DFT results

We ran r2SCAN on CdHfF6 (space group P4/mmm) (-2.25% biaxial strain in the (001) plane, other dimensions held) and found that its mean nearest-neighbour distance is 1.995 Å, its shortest F–neighbor distance in the first coordination shell is 1.908 Å and its maximum first-shell bond length around fluorine is 2.048 Å.
We ran HSE06+D3(BJ) on triclinic C12H12Br4CuN2 (space group P-1) (external pressure of 2 GPa) and found that its volume per atom is 11 Å³ per atom. Experiment gives C12H12Br4CuN2 (P-1) at ambient pressure a volume of 12.62 Å³/atom (120 K, diffraction).